First-principles data

Within PBE+SOC, NaPb (110) (P4/mmm) (9.5 Å thin film) (remark: doubtful: it includes the strain energy of another functional's geometry) is found to have a specific surface energy of 0.26 J m-2. A P_Te center in GeTeTh (I4/mmm) (1 in every 10 substituted) was studied in r2SCAN, where its energy of substitution equals 0.80 eV. Within SevenNet-0 (machine-learned potential), a F_O center (next to 1 Ta) in O8ScTa2Y (P2) (1 in every 16 substituted) is found to have an energy of substitution of 0.51 eV. Within MACE-MPA-0 (machine-learned potential), NbW2 (Fmmm) is found to have a cell volume per atom of 16.7 A^3/atom. Within PBE, the (010) surface of 2-MnP4 (P-1) (21.4 Å film) (remark: doubtful: it includes the strain energy of another functional's geometry) is found to have a specific surface energy of 0.93 J m-2. Ag2As2Ce (11-20) (P-3m1) (6.5 Å thin film) was studied in PBE, where its E_vac − E_VBM equals 4.19 eV. In the lab, CuInSe2 (I-42d) shows a shear modulus of 21.81 GPa (polycrystal, 295 K, from pulse-echo speeds of sound). In the lab, CuInSe2 (chalcopyrite, I-42d) shows a Young's modulus of 68.8 GPa (ultrasound). Within LDA, CuInSe2 (P-4m2) (remark: doubtful) is found to have a G_Hill of 23.46 GPa, a VRH Young's modulus of 63.19 GPa, an elastic modulus C11 of 107.8 GPa, an elastic modulus C12 of 39.59 GPa, an elastic modulus C13 of 58.69 GPa and an elastic modulus C33 of 88.49 GPa. C substituting for N in willemite-II Si3N4 (I-43d) (6.25% C) was studied in PBE, where its total spin moment per cell equals 1 μB and its largest local magnetic moment (spin contribution) equals 0.222 μB.